{"formula": "rock-salt KBr", "xc": "PET-OMat-S+D3(BJ) (machine-learned potential)", "formation energy [eV per atom]": -2.01, "expt.": "formation enthalpy -93.7 kcal/mol (NaCl type, 298 K)"}
{"formula": "MgCdZnO3", "sg": "Cm", "case": "Cm order with 50% unlike pairs", "xc": "SevenNet-l3i5 (machine-learned potential)", "volume per atom [Å³/atom]": 13.8}
{"formula": "wurtzite GaP", "xc": "DFT (LDA)", "c33 [GPa]": 194.7, "c44 [GPa]": 44.11, "Poisson's ratio (Hill)": 0.242, "Vickers hardness (empirical model) [GPa]": 8.160, "longitudinal wave velocity of the polycrystalline aggregate [km/s]": 6.147, "polycrystalline transverse sound velocity [km/s]": 3.585, "expt.": "GaP (F-43m): Poisson's ratio 0.244 (isotropic average of measured elastic constants), longitudinal speed of sound 6.32 km/s (298 K), transverse speed of sound 3.75 km/s; GaP (zincblende, F-43m): Knoop hardness 964 kgf/mm², or 9.45 GPa"}
{"formula": "tetragonal Sr2NiMoO6", "case": "+1% axial strain in the [100] direction", "xc": "DFT-PBEsol", "total magnetic moment per atom [Bohr magnetons per atom]": 0.20}
{"formula": "rhombohedral CeGa3B3 (cerium gallium boride)", "sg": "R3m", "xc": "DFT-r2SCAN", "mean density of states in a window of roughly ±0.2 eV centred on EF [states/eV per atom]": 0.707, "spin polarisation of the electronic states near the Fermi level [%]": 78.73, "largest atomic spin magnetic moment [Bohr magnetons]": 1.208}
{"formula": "TiGeSi", "sg": "Fdd2", "xc": "DFT-PBE", "formation energy [eV per atom]": -0.46}
{"formula": "hexagonal TaSTe", "sg": "P-6m2", "case": "cell parameters taken from ReSTe", "xc": "r2SCAN+rVV10", "mean density of states in a window of roughly ±0.2 eV centred on EF [states/eV per atom]": 0.939}
{"formula": "cubic Ta4CN3", "sg": "Pm-3m", "xc": "SevenNet-l3i5 (machine-learned potential)", "longitudinal wave velocity of the polycrystalline aggregate [km/s]": 5.505, "polycrystalline transverse sound velocity [km/s]": 2.306, "Debye temperature from elastic constants [K]": 350.6}
{"formula": "CuAu-type In0.5Ga0.5As", "xc": "PBE+D3", "remark": "doubtful: it includes the strain energy of another functional's geometry", "energy relative to the Cm phase [meV per atom]": -5.95}
{"formula": "monoclinic Cd2MnZnTe4 (cadmium manganese zinc telluride)", "sg": "Cm", "case": "+1% axial strain in the [100] direction", "xc": "DFT-PBEsol", "total magnetic moment per atom [Bohr magnetons per atom]": 0.62}
{"formula": "monoclinic ordered Sb2Te0.75Se2.25", "sg": "Pm", "xc": "optB88-vdW", "harmonic mean of the directional hole effective masses [m0]": 0.767}
{"formula": "Cd3HgTe4", "sg": "Cm", "case": "+1% biaxial strain in the (100) plane", "xc": "DFT (LDA)", "remark": "doubtful: the gap is so narrow that the bands may be crossed or inverted", "theoretical minimum direct band gap [eV]": 0.143, "expt.": "Cd0.75Hg0.25Te (alloy, F-43m): optical gap 1.15 eV (film, electrodeposited as x = 0.72, annealed at 300 C with Hg loss, optical absorption)"}
{"formula": "ilmenite LiNbO3", "xc": "vdW-DF-cx", "volume per atom [Å³/atom]": 11.2, "expt.": "volume 11.26 Å³/atom (diffraction)"}
{"formula": "orthorhombic ordered Zr0.5Hf0.5O2", "sg": "Cmmm", "xc": "GW (G0W0 from PBE)", "theoretical minimum direct band gap [eV]": 5.275}
{"formula": "YAlN2", "sg": "R3m", "xc": "PET-OMat-S (machine-learned potential)", "arithmetic mean of the Voigt and Reuss shear moduli [GPa]": 42.85, "isotropic Young's modulus in the Voigt–Reuss–Hill (VRH) scheme [GPa]": 115.6, "c11 [GPa]": 197.9, "c12 [GPa]": 75.17, "c13 [GPa]": 83.85, "c33 [GPa]": 282.0}
{"formula": "orthorhombic BiFe3O6 (bismuth iron oxide)", "sg": "Cmcm", "xc": "PBE+U", "formation energy [eV per atom]": -1.60}
{"formula": "Sc2TaNbO8", "sg": "P2", "case": "P2 order with 75% unlike pairs", "xc": "DFT-r2SCAN", "unit cell dimension a [Å]": 4.822, "unit cell dimension b [Å]": 5.698, "c [Å]": 5.114, "density [g/cc]": 5.813, "average nearest-neighbor distance [Å]": 1.951}
{"formula": "YSc4N5", "sg": "C2/m", "case": "+2% biaxial strain in the (001) plane, other dimensions held", "xc": "rev-vdW-DF2", "theoretical band gap [eV]": 0.00}
{"formula": "HfSnS2Se2", "case": "2D sheet", "xc": "DFT (LDA)", "mean density of states in a window of roughly ±0.2 eV centred on EF [states/eV per atom]": 0.195}
{"formula": "monoclinic Nb2O5 (niobium oxide)", "sg": "P2_1/m", "xc": "DFT-PBE", "remark": "doubtful: it includes the strain energy of another functional's geometry", "formation energy [eV per atom]": -2.58, "expt.": "Nb2O5 (phase not stated): formation enthalpy -1901 kJ/mol, or -2.815 eV/atom (298 K)"}
{"formula": "tetragonal ordered Al0.2Ga0.8", "sg": "P4/nbm", "case": "cell parameters taken from InGa4", "xc": "DFT-PBEsol", "mean density of states in a window of roughly ±0.2 eV centred on EF [states/eV per atom]": 0.412}
{"formula": "monoclinic HfSi5N8", "sg": "Pm", "xc": "HSE06@PBE", "theoretical minimum direct band gap [eV]": 4.516}
{"formula": "tetragonal SiGe2C", "sg": "P-4m2", "xc": "GFN1-xTB (tight binding)", "lowest zone-centre optic mode frequency (negative when imaginary) [1/cm]": 83.73}
{"formula": "tetragonal intermetallic AgCuZn2", "sg": "P4/mmm", "case": "+1.5% axial strain in the [110] direction", "xc": "DFT-PBE", "unit cell dimension a [Å]": 3.048, "c [Å]": 6.314, "density [g/cc]": 8.556, "average nearest-neighbor distance [Å]": 2.618, "smallest first-neighbour distance of zinc [Å]": 2.568, "d_max from Zn to its first coordination shell [Å]": 3.048}